According to r2SCAN meta-GGA, tetragonal InYLi2O4 (I-4m2) has an ion-clamped dielectric constant (r²SCAN) of 3.79.

At the DFT (PBE) level, pyrite-type NiS2 (Pa-3) shows a V/N of 14.8 Å³ per atom. Measurements on NiS2 (Pa-3) find a volume of 15.24 Å³/atom (135 K, diffraction).

According to r2SCAN+U, monoclinic TaMnO4 (P2_1/c) (remark: the magnetic order is undecided) has a net magnetization of 0.67 μ_B/atom.

At the r2SCAN meta-GGA level, hexagonal Sn3Zr3Hf2 (P6_3/mcm) shows a V/N of 22.4 Å³ per atom.

At the HSE06+D3 level, trigonal BiZn2CaSb (P3m1) shows a ΔH_f of -0.46 eV atom⁻¹.

According to r2SCAN+U, orthorhombic FeBiO3 (Pnma) has a modulus of rigidity of 48.6 GPa and a Young's modulus of elasticity of 131 GPa.

According to DFT (PBE), cubic Cr4GaSe8 (F-43m) has a V/N of 22.0 Å³ per atom.

According to r2SCAN meta-GGA, CuInMo2O8 (C2/m) has a net magnetization of 0.00 μ_B/atom.

According to DFT (PBE), cubic CuPt6Hf (Fm-3m) has a mass density of 18.69 g/cm³, an energy above the convex hull of competing phases of 48 meV/atom, a crystal binding energy relative to isolated atoms of 5.94 eV atom⁻¹ and a density of states at the Fermi level of 1.01 per eV per atom.

At the r2SCAN meta-GGA level, rhombohedral CuRh5Mn2Sb2 (R3m) shows a modulus of rigidity of 46 GPa and a Young's modulus of elasticity of 126 GPa.

According to r2SCAN meta-GGA, cubic Ag2MgLa (Fm-3m) has a ΔH_f of -0.25 eV atom⁻¹.

At the HSE06 hybrid DFT level, cubic ZrMgN2 (Fd-3m) shows a calculated band gap of 1.70 eV.

At the r2SCAN meta-GGA level, tetragonal WBO4 (I4_1/amd) shows a mass density of 8.09 g/cm³, an energy above the convex hull of competing phases of 104 meV/atom and a crystal binding energy relative to isolated atoms of 6.52 eV atom⁻¹.

At the RPBE against the same mixture level, trigonal PtBaRa2Po2 (P-3m1) (compare: mixture) shows a ΔE_RPBE vs. competing-phase mixture of 64 meV/atom.

According to PET-MAD corrected by r2SCAN, NbSbO4F2 (I212121) (temperature: 1200) has an average coefficient of linear thermal expansion between 300 K and 1200 K from MD simulations using a DFT-corrected machine-learning potential of 3.7 ×10⁻⁶ K⁻¹, an axial CTE anisotropy α_max − α_min (300–1200 K, MD with a DFT-corrected potential) of 14.9 ×10⁻⁶ K⁻¹ and an unsigned secant linear expansion coefficient α from 300 K to 1200 K of 3.7 ×10⁻⁶ K⁻¹.

According to DFT (PBEsol), monoclinic Pd3Rb8Sb8 (C2/m) has a V/N of 35.6 Å³ per atom.

At the r2SCAN meta-GGA level, EuRh2Ge2 (I4/mmm) shows a modulus of rigidity of 66 GPa and a Young's modulus of elasticity of 164 GPa.

According to DD-r2SCANH with spin-orbit coupling, Cs2NaScI6 (Fm-3m) has a calculated band gap of 4.27 eV. In experiments on it, the optical gap is 3.1 eV (powder, diffuse reflectance).

At the r2SCAN meta-GGA level, cubic Au5Ir3Tm8 (Pm-3m) shows a mass density of 14.65 g/cm³, an energy above the convex hull of competing phases of 29 meV/atom and a density of states at the Fermi level of 0.52 per eV per atom.

According to HSE06 hybrid DFT, tetragonal OsSrF8 (P-42m) has a calculated band gap of 2.31 eV.

According to DFT (PBE), K3Tl3Cr2Se6 (P-62m) has a max. atomic moment of 2.72 μB, a μ_0M of 0.00 T and a FM stabilisation energy against the most favourable competing order of -70 meV per magnetic atom.

At the DFT (PBE) level, monoclinic Pt8B7 (Cm) shows a ΔH_f of -0.15 eV atom⁻¹.

At the DD-r2SCANH with spin-orbit coupling level, K2GeBr6 (Fm-3m) shows an E_g^dir − E_g (DD-r2SCANH) of 0.00 eV.

At the r2SCAN+U level, rhombohedral NiGeF6 (R-3) shows a mass density of 4.43 g/cm³ and an energy above the convex hull of competing phases of -92 meV/atom.

According to DFT (PBE), hexagonal ZrOS (P6_3mc) has a mass density of 3.97 g/cm³, an energy above the convex hull of competing phases of 168 meV/atom and a crystal binding energy relative to isolated atoms of 6.47 eV atom⁻¹. Measurements on ZrOS (cubic, P213) find a density of 4.87 g/cm³.

According to r2SCAN+U, orthorhombic MnCuK2F6 (Cmmm) has a max. atomic moment of 4.12 μB, a μ_0M of 0.00 T and a FM stabilisation energy against the most favourable competing order of -3 meV per magnetic atom.

At the r2SCAN meta-GGA level, tetragonal CuBaO2 (I4/mmm) shows a calculated band gap of 0.00 eV.

According to r2SCAN meta-GGA, cubic WZnO4 (F-43m) has a mass density of 3.37 g/cm³, an energy above the convex hull of competing phases of 83 meV/atom and a crystal binding energy relative to isolated atoms of 5.53 eV atom⁻¹. As measured, WZnO4 (sanmartinite (wolframite type), P2/c) has a density of 7.872 g/cm³ (298 K, X-ray density, X-ray diffraction).

According to r2SCAN+rVV10, hexagonal PdCsCl3 (P6_3/mmc) has a max. atomic moment of 1.19 μB, a μ_0M of 0.00 T and a FM stabilisation energy against the most favourable competing order of -34 meV per magnetic atom.

According to r2SCAN meta-GGA, orthorhombic NbRhO4 (Cmmm) has a net magnetization of 0.00 μ_B/atom.

According to r2SCAN meta-GGA, GdPd2Pb (Fm-3m) has a max. atomic moment of 7.07 μB, a μ_0M of 0.00 T, an abs((N_↑ − N_↓)/(N_↑ + N_↓)) at E_F of 0.0 % and a FM stabilisation energy against the most favourable competing order of -3.4 meV per magnetic atom.

According to DFT (PBE), cubic Na2Cs6Te (Fm-3m) has a V/N of 87.8 Å³ per atom.